Computed values

We ran SCAN+rVV10 on Zr$_{2}$PtNiGe$_{2}$ in R3m and found that its V/N is 17.8 Å3/atom.
We ran PBEsol on Sr$_{3}$SSe$_{2}$ in Immm and found that its V/N is 28.7 Å3/atom.
When CsCdSb in P4/nmm is calculated with r2SCAN, the V/N is 37.1 Å3/atom.
As measured, unstrained AgAlS2 (I-42d) has a volume of 20.80 Å³/atom (diffraction). We ran PET-OMAD-S (machine-learned potential) on chalcopyrite AgAlS$_{2}$ (under biaxial strain of +1.2% in the (001) plane) and found that its V/N is 20.8 Å3/atom.
We ran r2SCAN on Ba$_{2}$SnOS$_{3}$ in Immm and found that its V/N is 24.3 Å3/atom.
We ran r2SCAN on LaNi$_{2}$Mg in R$\bar{3}$m and found that its V/N is 19.6 Å3/atom.
We ran PET-OMat-S (machine-learned potential) on Na2LiNbS4 in P-42m and found that its V/N is 36.4 Å3/atom.
When NiPtPd8Bi2 in C2/m is calculated with HSE06, the V/N is 16.0 Å3/atom.
Experiment gives unstrained SiC (R3m) a volume of 10.33 Å³/atom (diffraction). When 4H-SiC (under biaxial strain of -1% in the (11$\bar{2}$0) plane) is calculated with PBEsol, the V/N is 10.2 Å3/atom.
We ran WC on SnSi3 in P-4m2 and found that its V/N is 23.2 Å3/atom.
When TiRh5 in Cmmm (+1% uniaxial strain along [001]) is calculated with r2SCAN, the V/N is 13.9 Å3/atom.
When YZn$_{2}$Ge in P4/mmm (under biaxial strain of +1.6% in the (001) plane) is calculated with PBEsol, the V/N is 18.5 Å3/atom.